DFT results

BaTiO3 [Amm2] was studied in rigid-ion Morse (force field) (remark: doubtful), where its V/N equals 13 Å³ per atom. When it is measured, the volume is 12.87 Å³/atom (diffraction).
Within DFT-PBEsol, tetragonal La<sub>2</sub>ScGaC [No. 123] is found to have a V/N of 24 Å³ per atom.
trigonal Au<sub>2</sub>In<sub>2</sub>Bi [No. 164] was studied in DFT-r2SCAN, where its V/N equals 25 Å³ per atom.
monoclinic NbMoIr<sub>2</sub>Co<sub>4</sub> [No. 5] ((2,2) superlattice) was studied in BEEF-vdW (remark: doubtful), where its V/N equals 13 Å³ per atom.
monoclinic In<sub>4</sub>HgSeS<sub>2</sub> [No. 10] was studied in DFT-PBEsol, where its V/N equals 23 Å³ per atom.
Au3PdIn [P3m1] was studied in PET-OMat-S (machine-learned potential), where its V/N equals 20 Å³ per atom.
Within DFT-r2SCAN, orthorhombic CrWMn<sub>2</sub>O<sub>8</sub> [No. 38] ((1,1) superlattice) is found to have a V/N of 13 Å³ per atom.
Within DFT-PBEsol, BaCaAu6Ga2 [P4mm] (1 + 1 superlattice) is found to have a V/N of 22 Å³ per atom.
Within DFT-PBEsol, monoclinic BaMgO<sub>4</sub> [No. 5] is found to have a V/N of 13 Å³ per atom.
Ti2Al3Pt3 [R-3m] (2 + 2 superlattice) was studied in EAM (force field), where its V/N equals 16 Å³ per atom.
orthorhombic Hf<sub>3</sub>Al [No. 59] was studied in DFT-r2SCAN, where its V/N equals 20 Å³ per atom.
A15 W<sub>3</sub>Si was studied in DFT-HSE06, where its V/N equals 15 Å³ per atom.
Within PET-MAD-S 1.6 (machine-learned potential), trigonal ordered Pd<sub>2</sub>Te<sub>0.5</sub>S<sub>0.5</sub> [No. 164] ((2,2) superlattice) is found to have a V/N of 18 Å³ per atom.
tetragonal ordered VCuAl<sub>0.5</sub>In<sub>0.5</sub> [No. 99] ((1,1) superlattice) was studied in PET-OMat-S (machine-learned potential), where its V/N equals 15 Å³ per atom.
Within DFT (LDA), tetragonal ordered Fe<sub>3</sub>Si<sub>0.5</sub>Ge<sub>0.5</sub> [No. 115] ((2,2) superlattice) is found to have a V/N of 11 Å³ per atom.
Within DFT-PBEsol, Rh6CoNi [P4/mmm] (1 + 1 superlattice) is found to have a V/N of 13 Å³ per atom.
Within DFT-PBEsol, trigonal TaTi [No. 164] ((2,2) superlattice) is found to have a V/N of 17 Å³ per atom.
Within DFT-HSE06, hexagonal Ti<sub>2</sub>GaO [No. 194] is found to have a V/N of 13 Å³ per atom.
orthorhombic V<sub>2</sub>IrRh [No. 65] ((1,1) superlattice) was studied in PET-OMat-S (machine-learned potential), where its V/N equals 14 Å³ per atom.
Within SG4, B2 PdAl [No. 221] is found to have a V/N of 14 Å³ per atom.
Within DFT-HSE06, orthorhombic AgCuCoSn [No. 47] is found to have a V/N of 15 Å³ per atom.
Within DFT-PBEsol, monoclinic Na<sub>2</sub>ZnFeF<sub>6</sub> [No. 12] ((1,1) superlattice) is found to have a V/N of 12 Å³ per atom.
monoclinic BaCaZrPbO<sub>6</sub> [No. 12] ((2,2) superlattice) was studied in DFT-HSE06, where its V/N equals 14 Å³ per atom.
Within DFT (LDA), tetragonal Ge [No. 96] is found to have a V/N of 20 Å³ per atom. As measured, it has a volume of 20.45 Å³/atom (diffraction).
Within PET-OMat-S (machine-learned potential), CsRbZn2SbP [P3m1] (1 + 1 superlattice) is found to have a V/N of 32 Å³ per atom.
Within DFT-HSE06, orthorhombic PtGeO [No. 29] is found to have a V/N of 14 Å³ per atom.
Within SCAN, tetragonal ordered Cd<sub>0.5</sub>Hg<sub>0.5</sub>Se [No. 115] ((1,1) superlattice) is found to have a V/N of 29 Å³ per atom.
Within r²SCAN+SOC, Ca4Mg3Cd [Im-3m] is found to have a V/N of 30 Å³ per atom.
Within DFT-HSE06, orthorhombic NiPtGe<sub>4</sub> [No. 18] ((2,2) superlattice) is found to have a V/N of 16 Å³ per atom.
Within r²SCAN-L, bct Sn [I4/mmm] is found to have a V/N of 28 Å³ per atom. When it is measured, the volume is 29.51 Å³/atom (diffraction).
Within DFT-r2SCAN, VRu2Zn [P4/mmm] is found to have a V/N of 13 Å³ per atom.
tetragonal LaYAl<sub>2</sub>O<sub>6</sub> [No. 123] ((1,1) superlattice) was studied in DFT-HSE06, where its V/N equals 10 Å³ per atom.